First-principles data

| Formula | Symmetry | Case | Method | Remark | Bulk modulus K [GPa] | measured |
|---|---|---|---|---|---|---|
| Cs2K2AuCl3 | P4/mmm, no. 123 | - | BEEF-vdW | - | 12 | - |
| ZnInAl | P4/nmm | - | r²SCAN | - | 62 | - |
| Sb3GaSe2S2Te2 | Cm, no. 8 | - | r2SCAN+D3(BJ) | - | 29 | - |
| Ti6HfSiC4 | P-6m2 | - | PET-MAD-S 1.6 (machine-learned potential) | - | 157 | - |
| CuSnSb | Pmn21, no. 31 | - | GGA-PBEsol | - | 75 | - |
| Cu3CdZn2S6 | P3m1, no. 156 | - | MACE-MPA-0 (machine-learned potential) | - | 66 | - |
| Ba2MgCdGa6 | C222, no. 21 | - | PET-OMAD-S (machine-learned potential) | - | 45 | - |
| PdPt2As2 | R-3m, no. 166 | - | GGA-PBEsol | - | 161 | - |
| FeNbO4 | Cmmm, no. 65 | - | HSE06 | not the ground state | 211 | - |
| Ca2V2O7 | C2/m | - | PET-OMat-S (machine-learned potential) | - | 72 | - |
| ScSbO3 | R3m, no. 160 | - | GGA-PBEsol | - | 87 | - |
| MgZrIrTl | F-43m, no. 216 | - | LDA | - | 148 | - |
| CoPSe | Pmn21, no. 31 | - | GGA-PBEsol | - | 157 | - |
| cubic perovskite SrSiO3 | - | at 10 GPa | AFQMC | - | 270 | SrSiO3 (Pm-3m) at ambient pressure: bulk modulus 211 GPa (diamond-anvil cell P-V data) |
| Sc2ZrN2 | R-3m, no. 166 | - | GGA-PBEsol | - | 139 | - |
| BiSb3Te4I4 | P3m1 | - | rVV10 | - | 25 | - |
| Ti2Si3C5 | P3m1, no. 156 | - | MACE-MPA-0 (machine-learned potential) | - | 180 | - |
| LiAg2La3O6 | C2/m, no. 12 | - | GGA-PBEsol | - | 95 | - |
| Cd5HgS4Se2 | C2, no. 5 | - | rVV10 | - | 35 | - |
| BaMg | Pm-3m, no. 221 | - | PET-OMAD-S (machine-learned potential) | - | 16 | - |
| Hf2TaCN | R3m, no. 160 | - | PET-MAD-S 1.6 (machine-learned potential) | - | 197 | - |
| ZrSi2C3 | Imm2, no. 44 | - | GGA-PBEsol | - | 187 | - |
| MgZnSnO4 | Imma, no. 74 | - | PET-OMat-S+D3(BJ) (machine-learned potential) | - | 142 | - |
| Tl2H2IBr3 | Fmm2, no. 42 | - | GGA-PBEsol | - | 16 | - |